Simulation summary

| crystal | space group | theory | elastic constant C33 [GPa] | elastic constant C44 [GPa] | elastic constant C66 [GPa] | experimental value |
|---|---|---|---|---|---|---|
| CaPtO3 | Cmcm | PBE+D3 | 312 | 66.4 | 85.2 | - |
| MnWO4 | P2/c | SCAN | 281 | 65.3 | 36.5 | - |
| AlB2-type titanium diboride | P6/mmm | MS2 | 468 | 277 | 316 | C33 = 440 GPa (single crystal), C44 = 250 GPa (single crystal), C66 = 302.7 GPa (resonant ultrasound spectroscopy) |
| ε-iron monosilicide | P2_13 | optB86b-vdW | 391 | 158 | 158 | C44 = 125.2 GPa (single crystal, 300 K) |
| cesium tetrachlorocuprate (Cs2CuCl4) | Pnma | PBE+D3 | 23.3 | 0.9 | 3.5 | - |
| WB4 | P63/mmc | RPBE | 944 | 150 | 212 | - |
| CdSb | Pbca | PBE+D3 | 71.5 | 11.5 | 19.8 | - |
| cubic BaSnO3 | Pm-3m | rVV10 | 254 | 90.2 | 90.2 | - |
| gamma-titanium aluminide | - | BEEF-vdW | 173 | 115 | 42.2 | - |
| sillenite Bi12GeO20 | - | rev-vdW-DF2 | 122 | 26.1 | 26.1 | C44 = 25.5 GPa (single crystal, 300 K) |
| rock-salt CsH | Fm-3m | r2SCAN | 24.8 | 4.6 | 4.6 | - |
| barringerite (diiron phosphide) | - | revPBE | 300 | 102 | 96.7 | - |
| hexagonal close-packed technetium | - | rev-vdW-DF2 | 567 | 131 | 135 | - |
| α-BiB3O6 | C2 | rev-vdW-DF2 | 123 | 16.4 | 69.7 | - |
| perovskite europium manganite | - | PBEsol | 269 | 90.8 | 93.7 | - |
| CeNiC2 | Amm2 | r2SCAN+D3 | 259 | 120 | 77.4 | - |